Computed values

Formula; Symmetry; Case; Method; Remark; Volume [Å³/atom]; lab value
ordered Hg₀.₄Cd₀.₆S₀.₈Se₀.₂; R3m; -; LDA; -; 25; -
LaPtNiGa; R3m; -; PBEsol; -; 19; -
Pb₃GeO; Imma; -; r2SCAN; -; 24; -
Mn₇Al₂; P3̄m1; -; HSE06; doubtful; 17; -
Y₅ScSe₃S₃; Cm; -; PET-OMat-S (machine-learned potential); -; 22; -
VS2; R-3m; -; rVV10; -; 18; -
ordered Si₀.₅Ge₀.₅O₂; P1; at p = 4 GPa; MACE-MPA-0 (machine-learned potential); -; 13; -
Al2CS; P-4m2; -; PBEsol; -; 15; -
CsCuClBr; Cmcm; -; r2SCAN; -; 30; -
SrGaSb; P3m1; -; PET-OMat-S+D3(BJ) (machine-learned potential); -; 29; -
Hf₄NbMoC₆; C2/m; -; HISS; -; 12; -
zincblende AlAs; F4̄3m; -1.5% strain applied along the [110] axis; CHGNet 0.3.0 (machine-learned potential); -; 24; unstrained AlAs (F-43m): volume 22.67 Å³/atom (diffraction)
Hf₅Pd; P4/mmm; -; HSE06; -; 21; -
ordered Mg₀.₄Zn₀.₂Cd₀.₄S; Imm2; -; PBEsol; -; 23; -
SnCdSeTe; Pmc2₁; -; SCAN+rVV10; -; 28; -
Al2In2PAsSb2; Cm; -; TM; -; 28; -
SrAlGaB₂O₇; R3; (0001)-plane biaxial strain: +1.5%; PBEsol; -; 14; -
Pd2Zn3; P-3m1; -; HSE03; -; 16; -
Cs₃NbSeTe₃; R3m; -; PET-OMat-S (machine-learned potential); -; 49; -
ordered Hf₂In₀.₅Al₀.₅; P6̄m2; -; SOGGA11; -; 22; -
ordered SrTa₀.₅Nb₀.₅F₇; Pm; (001)-plane biaxial strain: +1.5%; PBEsol; -; 13; -
SrTiF₅; C2/c; -; optPBE-vdW; -; 17; -
Mg4Sc4ZnAg; Cmmm; -; BEEF-vdW; -; 22; -
In₂SbBi; P4̄m2; -; LDA; -; 35; -